DFT results

Li2ZnBr4 (I-4, no. 82) | SevenNet-l3i5 (machine-learned potential) | cell volume per atom 28.7 Å^3/atom; vs observed: Li2ZnBr4 (Pnma): volume 24.79 Å³/atom (diffraction)